DFT results

Measurements on Pd (Fm-3m) find a C44 of 72 GPa (single crystal), a Poisson's ratio of 0.39 (296 K, annealed), a longitudinal speed of sound of 4.599 km/s (298 K, quasi-isotropic), a transverse speed of sound of 2.005 km/s (cubic, 0 K) and a Debye temperature of 270 K (resistivity, high-temperature value, from about a third of theta to theta). According to PBEsol, Pd [Fm-3m] has an elastic tensor component C44 of 75.77 GPa, a Poisson's ratio (Voigt–Reuss–Hill average) of 0.381, a longitudinal sound speed in the polycrystalline material of 4.770 km/s, a S-wave velocity of the polycrystalline material of 2.090 km/s and a θD from elastic constants of 288.1 K. At the MACE-MPA-0 (machine-learned potential) level, CSi3 [R-3m] shows an elastic tensor component C44 of 21.93 GPa, a Poisson's ratio (Voigt–Reuss–Hill average) of 0.328 and a Vickers hardness HV from an empirical formula of 5.182 GPa. At the PET-OMat-S (machine-learned potential) level, Ti4MoN5 [R-3m] shows an elastic tensor component C44 of 169.7 GPa. Experiment gives NbC (Fm-3m) a C44 of 150 GPa (rock salt, single crystal), a Poisson's ratio of 0.22 (298 K) and a Debye temperature of 761 K (calorimetric, per gram-atom basis, average or preferred value, low-temperature heat capacity). At the PBE level, rock-salt NbC [Fm-3m] shows an elastic tensor component C44 of 165.6 GPa, a Poisson's ratio (Voigt–Reuss–Hill average) of 0.227, a longitudinal sound speed in the polycrystalline material of 8.593 km/s, a S-wave velocity of the polycrystalline material of 5.110 km/s and a θD from elastic constants of 751.5 K. At the Stillinger-Weber (force field) level, Hg6S5Se [P-4m2] shows an elastic tensor component C44 of 28.03 GPa, a Poisson's ratio (Voigt–Reuss–Hill average) of 0.342, a longitudinal sound speed in the polycrystalline material of 3.511 km/s, a S-wave velocity of the polycrystalline material of 1.723 km/s and a θD from elastic constants of 195.4 K. At the MACE-MPA-0 (machine-learned potential) level, AgCuTl2S4 [I-4] shows an elastic tensor component C44 of 20.61 GPa, a Poisson's ratio (Voigt–Reuss–Hill average) of 0.364, a longitudinal sound speed in the polycrystalline material of 3.330 km/s, a S-wave velocity of the polycrystalline material of 1.540 km/s and a θD from elastic constants of 177.6 K. At the PBE level, ordered In0.5Ga0.5Sb [P3m1] (remark: doubtful) shows an elastic tensor component C44 of 18.05 GPa, a Poisson's ratio (Voigt–Reuss–Hill average) of 0.263, a Vickers hardness HV from an empirical formula of 3.348 GPa, a longitudinal sound speed in the polycrystalline material of 3.604 km/s, a S-wave velocity of the polycrystalline material of 2.046 km/s and a θD from elastic constants of 210.0 K. According to PET-MAD-S 1.6 (machine-learned potential), LiCuAl2 [P-3m1] has an elastic tensor component C44 of 9.29 GPa and a Poisson's ratio (Voigt–Reuss–Hill average) of 0.177. According to MACE-MPA-0 (machine-learned potential), MnCo3PtNi3 [P-4m2] has an elastic tensor component C44 of 134.9 GPa, a Poisson's ratio (Voigt–Reuss–Hill average) of 0.268, a longitudinal sound speed in the polycrystalline material of 5.493 km/s, a S-wave velocity of the polycrystalline material of 3.094 km/s and a θD from elastic constants of 450.1 K. According to vdW-DF2, ordered In0.5Ga0.5As [P3m1] (remark: doubtful) has an elastic tensor component C44 of 20.01 GPa, a Poisson's ratio (Voigt–Reuss–Hill average) of 0.254, a Vickers hardness HV from an empirical formula of 3.508 GPa, a longitudinal sound speed in the polycrystalline material of 3.867 km/s, a S-wave velocity of the polycrystalline material of 2.221 km/s and a θD from elastic constants of 237.8 K. When NiO (R-3m) is measured, the ordered moment is 1.8 μB (NaCl type, rhombohedrally distorted, for Ni), the Poisson's ratio is 0.28 (single crystal, 298 K, Voigt-Reuss-Hill average of measured pseudocubic elastic constants), the longitudinal speed of sound is 6.58 km/s (trigonal, single crystal, 296 K, Hill average from single-crystal constants, ultrasonic pulse), the transverse speed of sound is 3.651 km/s (trigonal, single crystal, 296 K, Hill average from single-crystal constants, ultrasonic pulse) and the Debye temperature is 571.8 K (trigonal, single crystal, 300 K, from elastic constants, ultrasonic pulse). At the PBEsol+U level, NiO [R-3m] shows an elastic tensor component C44 of 137.1 GPa, a largest local spin magnetic moment μ_spin of 1.680 Bohr magnetons, a Poisson's ratio (Voigt–Reuss–Hill average) of 0.280, a longitudinal sound speed in the polycrystalline material of 7.469 km/s, a S-wave velocity of the polycrystalline material of 4.130 km/s and a θD from elastic constants of 656.6 K. When unstrained TiO2 (rutile, P42/mnm) is measured, the C44 is 125 GPa (single crystal, 293 K), the Poisson's ratio is 0.28, the longitudinal speed of sound is 9.21 km/s, the transverse speed of sound is 5.14 km/s (polycrystal) and the Debye temperature is 760 K. At the LDA level, TiO2 [P42/mnm] (on the lattice of SnO2) shows an elastic tensor component C44 of 90.30 GPa, a Poisson's ratio (Voigt–Reuss–Hill average) of 0.179, a longitudinal sound speed in the polycrystalline material of 7.481 km/s, a S-wave velocity of the polycrystalline material of 4.678 km/s and a θD from elastic constants of 671.5 K. According to MACE-MPA-0 (machine-learned potential), CoInSn2 [P-6m2] has an elastic tensor component C44 of 23.84 GPa, a Poisson's ratio (Voigt–Reuss–Hill average) of 0.345, a longitudinal sound speed in the polycrystalline material of 3.403 km/s, a S-wave velocity of the polycrystalline material of 1.657 km/s and a θD from elastic constants of 196.7 K. At the PBEsol level, ReNi4 [I4/m] shows an elastic tensor component C44 of 178.7 GPa, a Poisson's ratio (Voigt–Reuss–Hill average) of 0.300, a longitudinal sound speed in the polycrystalline material of 5.927 km/s, a S-wave velocity of the polycrystalline material of 3.165 km/s and a θD from elastic constants of 472.4 K. According to MACE-MPA-0 (machine-learned potential), GeSi2 [I-4m2] has an elastic tensor component C44 of 57.43 GPa, a Poisson's ratio (Voigt–Reuss–Hill average) of 0.260, a Vickers hardness HV from an empirical formula of 6.753 GPa, a longitudinal sound speed in the polycrystalline material of 6.414 km/s, a S-wave velocity of the polycrystalline material of 3.653 km/s and a θD from elastic constants of 436.3 K. According to MACE-MPA-0+D3(BJ) (machine-learned potential), WMoTe4 [P-6m2] has an elastic tensor component C44 of 14.70 GPa and a Poisson's ratio (Voigt–Reuss–Hill average) of 0.252. According to MACE-MPA-0 (machine-learned potential), ordered Cd0.5Zn0.5TiO3 [R3] has an elastic tensor component C44 of 27.76 GPa, a Poisson's ratio (Voigt–Reuss–Hill average) of 0.362, a longitudinal sound speed in the polycrystalline material of 6.410 km/s, a S-wave velocity of the polycrystalline material of 2.979 km/s and a θD from elastic constants of 443.3 K. According to PBEsol, TiP [Fm-3m] has an elastic tensor component C44 of 58.23 GPa, a Poisson's ratio (Voigt–Reuss–Hill average) of 0.250, a longitudinal sound speed in the polycrystalline material of 7.804 km/s, a S-wave velocity of the polycrystalline material of 4.504 km/s and a θD from elastic constants of 603.8 K. According to MACE-MPA-0 (machine-learned potential), Mn3Fe2O5 [R-3m] has an elastic tensor component C44 of 37.06 GPa, a Poisson's ratio (Voigt–Reuss–Hill average) of 0.389, a longitudinal sound speed in the polycrystalline material of 6.738 km/s, a S-wave velocity of the polycrystalline material of 2.877 km/s and a θD from elastic constants of 429.9 K. Measurements on W (Im-3m) find a C44 of 151 GPa (bcc, single crystal, 298 K), a Poisson's ratio of 0.29 (wire), a longitudinal speed of sound of 5410 m/s, a transverse speed of sound of 2910 m/s and a Debye temperature of 310 K (3-layer polytype, calorimetric, fitted where Cm = half of 3R). According to TPSS, bcc W has an elastic tensor component C44 of 160.0 GPa, a Poisson's ratio (Voigt–Reuss–Hill average) of 0.284, a longitudinal sound speed in the polycrystalline material of 5.307 km/s, a S-wave velocity of the polycrystalline material of 2.914 km/s and a θD from elastic constants of 383.8 K. At the MACE-MPA-0 (machine-learned potential) level, ScTaNO [P-6m2] shows an elastic tensor component C44 of 129.4 GPa. At the PET-OMat-S (machine-learned potential) level, Be12Pt [I4/mmm] shows an elastic tensor component C44 of 17.68 GPa. At the PET-OMat-S (machine-learned potential) level, Mg6S4SeTe [P3m1] shows an elastic tensor component C44 of 14.01 GPa. At the PET-OMat-S (machine-learned potential) level, IrCoSi2 [P4/mmm] (remark: doubtful: it relaxed to a cell whose proportions differ from the given one's by over 8%) shows an elastic tensor component C44 of 40.50 GPa and a Poisson's ratio (Voigt–Reuss–Hill average) of 0.395. At the PET-OMat-S (machine-learned potential) level, CoAgAl2 [P4/mmm] shows an elastic tensor component C44 of 58.55 GPa, a Poisson's ratio (Voigt–Reuss–Hill average) of 0.338, a longitudinal sound speed in the polycrystalline material of 4.771 km/s, a S-wave velocity of the polycrystalline material of 2.362 km/s and a θD from elastic constants of 326.7 K. At the r²SCAN level, RuIrGeSi [P4mm] shows an elastic tensor component C44 of -76.36 GPa. According to MACE-MPA-0 (machine-learned potential), NiCuAl2 [P4/mmm] has an elastic tensor component C44 of 92.74 GPa, a Poisson's ratio (Voigt–Reuss–Hill average) of 0.345, a longitudinal sound speed in the polycrystalline material of 6.061 km/s, a S-wave velocity of the polycrystalline material of 2.946 km/s and a θD from elastic constants of 424.8 K. Experiment gives InN (P63mc) a Knoop hardness of 1140 kgf/mm² (wurtzite) and a Debye temperature of 674 K (300 K). Experiment gives InN (P63mc) a C44 of 55 GPa (film, grazing-incidence inelastic x-ray scattering). At the PBEsol level, wurtzite InN [P63mc] shows an elastic tensor component C44 of 47.17 GPa, a Poisson's ratio (Voigt–Reuss–Hill average) of 0.326, a Vickers hardness HV from an empirical formula of 8.051 GPa, a longitudinal sound speed in the polycrystalline material of 5.465 km/s, a S-wave velocity of the polycrystalline material of 2.780 km/s and a θD from elastic constants of 372.0 K. At the PET-OMat-S (machine-learned potential) level, ordered Ta0.5Nb0.5C [R-3m] shows an elastic tensor component C44 of 206.1 GPa, a Poisson's ratio (Voigt–Reuss–Hill average) of 0.260, a longitudinal sound speed in the polycrystalline material of 6.959 km/s, a S-wave velocity of the polycrystalline material of 3.965 km/s and a θD from elastic constants of 584.1 K. According to MACE-MPA-0+D3(BJ) (machine-learned potential), Hf2ZrSnS8 [I-42m] (remark: doubtful: the cell is unstable against strain in DFT) has an elastic tensor component C44 of 3.50 GPa and a Poisson's ratio (Voigt–Reuss–Hill average) of 0.439. At the LDA level, BiSbS3 [R3m] shows an elastic tensor component C44 of 34.79 GPa and a Poisson's ratio (Voigt–Reuss–Hill average) of 0.235. At the PET-OMat-S (machine-learned potential) level, ordered Mg0.2Zn0.8Se0.6Te0.4 [R3m] shows an elastic tensor component C44 of 17.13 GPa, a Poisson's ratio (Voigt–Reuss–Hill average) of 0.308, a longitudinal sound speed in the polycrystalline material of 3.921 km/s, a S-wave velocity of the polycrystalline material of 2.064 km/s and a θD from elastic constants of 229.9 K.